First-principles data

At the PBE level, Mn2ZnTe4 (space group Fd-3m, cubic) shows a volume of 27.1 Å³ per atom. According to PBEsol, Zn4GeSiO8 (space group P3m1) has a mean electronic relative permittivity of 3.960 and a long-wavelength refractive index (mean over directions) of 1.990. At the r²SCAN level, Hf3ZrTiN5 (space group Imm2) shows a formation energy of -1.97 eV per atom. According to WC, NiPtCo2Si4 (space group Pm, monoclinic) (ε_biax = -1.5% in the (001) plane, all other strains zero) has a density of states within about 0.2 eV of the Fermi level of 0.249 states/eV per atom. At the LDA level, In3Al4P3As4 (space group R3m) (-1.6% uniaxial strain along [0001]) (remark: doubtful: it includes the strain energy of another functional's geometry) shows an energy relative to the unstrained cell of 0.424 meV/atom. At the PBEsol level, zinc blende CdS (uniaxial strain ε = +3% along [001]) (remark: doubtful) shows a mean electronic relative permittivity of 6.512 and a long-wavelength refractive index (mean over directions) of 2.552. In experiments on unstrained CdS (hawleyite, F-43m), the refractive index is 2.5 (at 589 nm). In experiments on unstrained CdS (zincblende, F-43m), the electronic permittivity is 5.27. At the PBE level, AlHf (space group P4/mmm, tetragonal) shows an elastic Debye temperature of 326.8 K. According to PET-OMat-S (machine-learned potential), AuMn (space group Pm-3m, cubic) (remark: not the ground state) has a formation energy of -0.05 eV per atom. According to WC, PdRu5GeSi5 (space group Pmm2) (on the lattice of PdNi5GeSi5) has a density of states within about 0.4 eV of the Fermi level of 0.664 states/eV per atom. According to PBE, Ge7Si (space group P3m1) (+0.5% biaxial strain in the (0001) plane) has a lattice constant a of 4.064 Å, a lattice constant c of 13.23 Å, a density of 4.708 g/cm³, a mean distance to the nearest neighbour of 2.472 Å, a shortest distance from Ge to its first shell of neighbours of 2.426 Å and a longest distance from Ge to its first shell of neighbours of 2.517 Å. At the PBE level, K2AgNiF6 (space group Fm-3m) shows a magnetic moment of 0.10 μB per atom. According to SevenNet-l3i5 (machine-learned potential), TiZrHfN3 (space group P3m1, trigonal) has a volume of 11.2 Å³ per atom. According to rVV10, AuCu2In (space group F-43m) has a volume of 16.6 Å³ per atom. According to Stillinger-Weber (force field), CdZnS2 (space group P-4m2) (+2.25% biaxial strain in the (001) plane) has an energy relative to the unstrained cell of 8.556 meV/atom and a mean in-plane stress, positive in tension of 2.689 GPa. According to SevenNet-0 (machine-learned potential), orthorhombic NiGe (ε_biax = +2% in the (001) plane, all other strains zero) has an energy relative to the unstrained cell of 10.72 meV/atom and a mean in-plane stress, positive in tension of 6.026 GPa. According to PBEsol, Al2SiO5 (space group Pnnm) (+4.5% uniaxial strain along [001]) has an electron effective mass of 0.43 electron masses. According to PBEsol, Li6CdIn5 (space group P3m1) (-0.8% biaxial strain in the (0001) plane) has a lattice constant a of 4.697 Å, a lattice constant c of 11.70 Å, a density of 5.406 g/cm³, a mean distance to the nearest neighbour of 2.851 Å, a shortest distance from Cd to its first shell of neighbours of 2.811 Å and a longest distance from Cd to its first shell of neighbours of 2.879 Å. At the r²SCAN level, EuSrO2 (space group P4/mmm) (remark: doubtful: it includes the strain energy of another functional's geometry) shows a formation energy of -2.99 eV per atom. According to PBE, Hg2RhMn (space group Fm-3m, cubic) (under an applied pressure of 3 GPa) (remark: doubtful) has a volume of 17.2 Å³ per atom. According to PBE+D3(BJ), MoW2NbS8 (space group P-6m2, hexagonal) has a formation energy of -1.02 eV per atom. At the PBE0 level, GaYSc2SiO8 (space group Cm, monoclinic) shows a computed smallest direct gap of 6.037 eV. According to PET-OMat-S (machine-learned potential), Al3AsSb2 (space group P3m1) has a volume of 27.9 Å³ per atom. At the HSE06@PBE level, In2ZnS4 (space group Fd-3m, cubic) shows a computed smallest direct gap of 2.631 eV. In experiments on In2ZnS4 (hexagonal, P63mc), the band gap is 2.4 eV (powder, UV-vis diffuse reflectance). At the PBE0@PBE level, SnSiO4 (space group P21, monoclinic) (biaxially strained by -0.5% in the (010) plane) (remark: doubtful: the step to a band edge, which was taken from another method's bands, may not hold here) shows a computed band gap of 4.99 eV. At the PET-OMAD-S (machine-learned potential) level, InGaAs2 (space group P3m1) shows an elastic constant C44 of 25.42 GPa. According to PBEsol, Cu3Au-type PtNi3 has a bulk modulus of 236 GPa. At the r²SCAN level, AlIn3P2As2 (space group Pmm2, orthorhombic) (chemically ordered, Pm) shows a lattice constant a of 4.169 Å, a lattice constant b of 8.323 Å, a lattice constant c of 5.892 Å, a density of 4.737 g/cm³ and a mean distance to the nearest neighbour of 2.495 Å. At the PBE level, Ga2NP (space group P3m1) shows a lattice constant a of 3.555 Å, a lattice constant c of 5.899 Å, a density of 4.744 g/cm³, a mean distance to the nearest neighbour of 2.090 Å, a shortest distance from N to its first shell of neighbours of 1.978 Å and a longest distance from N to its first shell of neighbours of 2.126 Å. According to PBE, Co4GeSi3 (space group Pm, monoclinic) has a magnetic moment of 0.14 μB per atom. According to PBEsol, GeSi4C5 (space group I-4m2, tetragonal) (uniaxial strain ε = -1.2% along [110]) has a hole mass (harmonic mean over directions) of 0.463 m_e, an energy relative to the unstrained cell of 1.461 meV/atom and a uniaxial stress, positive in tension of -3.634 GPa. At the PBE+D3 level, α-cristobalite SiO2 (space group P41212) shows a computed smallest direct gap of 6.154 eV. In experiments on SiO2 (P42/mnm), the optical gap is 8.75 eV (single crystal, 290 K, optical absorption threshold). According to MACE-MPA-0 (machine-learned potential), NbFeO4 (space group Cmmm, orthorhombic) (remark: not the ground state) has a shear modulus (Hill average) of 85.91 GPa, a Young's modulus (Hill average) of 225.0 GPa, a Poisson's ratio (Hill average) of 0.310, a longitudinal speed of sound in a polycrystal of 7.816 km/s, a transverse speed of sound in a polycrystal of 4.104 km/s and an elastic Debye temperature of 604.6 K.